First-principles data

Q: What does MACE-MPA-0 (machine-learned potential) give for SrNi$_2$Si$_2$ (space group I4/mmm) (-1.2% (001) biaxial strain)?
A: The atomic volume is 16.8 Å³/atom.

Task: estimate the DFT-LDA result for Cu$_2$GaScTe$_4$ (space group I$\bar{4}$).
Answer: atomic volume 27.2 Å³/atom

Q: What does PET-MAD-S 1.6 (machine-learned potential) give for Sr$_2$MgP$_2$ (space group Cmc2$_1$)?
A: The atomic volume is 27.0 Å³/atom.

Task: estimate the HSE result for CsI$_3$ (space group R$\bar{3}$m).
Answer: atomic volume 50.6 Å³/atom
Measurements on CsI3 (Pnma) find a volume of 47.45 Å³/atom (diffraction).

Q: What does PET-OMat-S (machine-learned potential) give for ordered In$_{0.25}$Ga$_{0.25}$Al$_{0.5}$P$_{0.5}$Sb$_{0.5}$ (space group P2) (+1.2% (001) biaxial strain)?
A: The atomic volume is 26.9 Å³/atom.

Q: What does GGA-PBEsol give for Ga$_6$SbAs$_5$ (space group Cm)?
A: The atomic volume is 23.9 Å³/atom.

Task: estimate the GGA-PBEsol result for Ca4SnP (space group P4/mmm).
Answer: atomic volume 30.0 Å³/atom

Task: estimate the DFT-LDA result for Pb2Cd2S3Te (space group Cm) (+1.6% uniaxial strain along [010]) (remark: doubtful: it relaxed to a cell whose proportions differ from the given one's by over 8%).
Answer: atomic volume 24.0 Å³/atom